Computed values

According to PBEsol, the (010) surface plane of Co1 Ge1 Ni1 Si1 (space group Pmn21) (10.5 Å slab) has a mean distance to the nearest neighbour of 2.300 Å, a distance between the film's outermost nuclei of 9.780 Å and a shortest distance between two atoms of 2.254 Å.
According to PET-OMat-S (machine-learned potential), Ag1 Al1 Co4 Ti2 (space group Cmmm) has a volume of 12.9 Å³/atom.
At the PBE level, the (10-10) surface plane of La2 Sn1 (space group P63/mmc) (4.9 Å slab) shows a mean distance to the nearest neighbour of 3.264 Å, a distance between the film's outermost nuclei of 3.612 Å and a shortest distance between two atoms of 3.160 Å.
At the PET-OMAD-S (machine-learned potential) level, TaCr2 (space group P63/mmc) shows a volume of 13.4 Å³/atom. As measured, TaCr2 (P63/mmc) has a volume of 14.11 Å³/atom (diffraction).
At the LDA level, the (110) surface of gamma-TiAl (space group P4/mmm) (8.0 Å film) (remark: doubtful: it includes the strain energy of another functional's geometry) shows a surface energy of 1.95 J/m2.
According to r2SCAN, a neutral V_Na center (site 2 of 2) in beta-NaS (32-atom supercell) has a mean outward shift of the defect site's first shell of neighbours of 0.000 Å and a largest shift of a host atom of 0.111 Å.
At the PBEsol level, the (10-11) surface plane of Cu1 Mn4 (space group R-3m) (8.5 Å slab) (remark: doubtful) shows a work function of 4.52 eV.
At the LDA level, the (11-20) surface plane of Mo1 P1 (space group P-6m2) (6.4 Å slab) shows a density of states within about 0.2 eV of the Fermi level of 0.732 states/eV per atom.
According to HSEsol, spinel MgAl2S4 has a computed widest gap near the Fermi level of 3.395 eV and a computed gap between filled and empty levels of 3.395 eV. Experimentally, MgAl2S4 (Pnma) has an optical gap of 4.33 eV (at 13 K, by optical absorption, on a single crystal).
At the PBEsol level, a thin (10-10)-oriented layer of Ni1 Sn2 Zn1 (about 7 Å thick, with aluminum in place of the outermost tin) (remark: doubtful) shows a density of states within about 0.2 eV of the Fermi level of 0.495 states/eV per atom.
According to rev-vdW-DF2, C3 N1 Zr4 (space group Pm-3m) has a formation energy of -1.27 eV/atom.
At the r2SCAN level, the (11-20) surface of ZnSnN2 (space group P3m1) (6.8 Å film) shows an electron affinity of 5.07 eV.
At the EAM (force field) level, Fe4Co2NiPd (space group Pmma) shows a shear modulus (Hill average) of 43.01 GPa, a Young's modulus (Hill average) of 117.4 GPa, a highest zone-centre vibration of the computed cell of 277.5 cm⁻¹, a Poisson's ratio (Hill average) of 0.365, a longitudinal speed of sound in a polycrystal of 4.797 km/s and a transverse speed of sound in a polycrystal of 2.212 km/s.
According to revTPSS, a La_Ca center in orthorhombic CaH2 (1/8 substitution) (remark: doubtful) has a net spin moment of the cell of 0.473 μB and a largest spin moment on one atom of 0.088 μB.
According to PBE, a neutral Pb vacancy in PtHg2GaPb2 (space group R-3m) (24-atom cell) has a mean outward shift of the defect site's first shell of neighbours of -0.154 Å and a largest shift of a host atom of 0.453 Å.
At the HSE03 level, the (010) surface of In3Al2PAs4 (space group Cm) (4.2 Å film) shows an electron affinity of 3.42 eV.
According to LDA, the (100) surface of CuAl6 (space group C2/m) (16.8 Å film) has a computed band gap of 0.00 eV.
At the PBE level, a neutral V_N center (next to 1 Ge and 2 Hf) in Ge1 Hf5 N8 (space group I-4) (28-atom cell, chemical potentials of the pure elements) shows a formation energy of 2.69 eV.
According to PBE, Hf1 O8 Ti2 Zr1 (space group Imm2) has a density of 5.794 g/cm³, a mean distance to the nearest neighbour of 1.983 Å, a lattice constant a of 6.737 Å, a lattice constant b of 6.752 Å, a lattice constant c of 6.218 Å and a mean distance from Zr to its 6 nearest neighbours of 2.100 Å.
At the r2SCAN level, a neutral S vacancy (next to 4 Mo) in Mo6SbS8 (space group R-3) (30-atom cell, from the pure elements) (remark: doubtful: it includes the strain energy of another functional's geometry) shows a formation energy of 1.70 eV.
At the LDA level, the (100) surface plane of Co2 Mo1 Si2 V1 (space group Pmn21) (5.3 Å slab) shows a work function of 5.04 eV.
According to rev-vdW-DF2, a thin (001)-oriented layer of Mo1 Si2 (about 8 Å thick, with arsenic in place of the outermost silicon) has a density of states within about 0.2 eV of the Fermi level of 0.832 states/eV per atom.
According to PBEsol, the (11-20) surface plane of Co1 Cu1 (space group P-6m2) (7.5 Å slab) has a net magnetic moment of 0.86 μB/atom.
At the MACE-MPA-0 (machine-learned potential) level, B4 Li7 Na1 O10 (space group P1) shows a shear modulus (Hill average) of 26.45 GPa, a Young's modulus (Hill average) of 67.37 GPa, a highest zone-centre vibration of the computed cell of 1339 cm⁻¹, a Poisson's ratio (Hill average) of 0.274, a longitudinal speed of sound in a polycrystal of 6.351 km/s and a transverse speed of sound in a polycrystal of 3.546 km/s.
According to r2SCAN, CoNiB (space group Ima2) (remark: doubtful: it includes the strain energy of another functional's geometry) has a formation energy of -0.19 eV/atom.
At the PBEsol level, a La_Sc center in O4 Sc1 Ta1 (space group Pnc2) (1/4 substitution) shows a lattice constant a of 5.233 Å, a lattice constant b of 4.888 Å, a lattice constant c of 5.675 Å, a mean distance from the doped site to its 6 nearest neighbours of 2.351 Å and a change in volume per atom of 4.734 %.
At the PBEsol level, a 2D sheet of Al2 Ge2 S5 (space group P-3m1) (1L) shows an electron affinity of 5.33 eV.
At the HSE06@PBE level, the (11-20) surface plane of Al1 Ga2 Sb3 (space group P3m1) (4.4 Å slab) shows an ionization energy of 5.24 eV.
According to revPBE+D3(BJ), Cu substituting for Zn in MgZnSn2O6 (space group R3) (1 in 4) (remark: doubtful: it includes the strain energy of another functional's geometry) has a substitution energy of 2.48 eV.
At the PBEsol level, a neutral Ta-on-Y antisite in M'-YTaO4 (space group P2/c) (24-atom cell, from the pure elements) (remark: doubtful: it includes the strain energy of another functional's geometry) shows a formation energy of 5.84 eV.
According to PBE+D3(BJ), 4H-SnS2 has a hole mass (harmonic mean over directions) of 0.911 m_e.
At the PBEsol level, monoclinic Ga2O3 shows a volume of 10.6 Å³/atom. In the lab, it shows a volume of 10.44 Å³/atom (273 K, diffraction).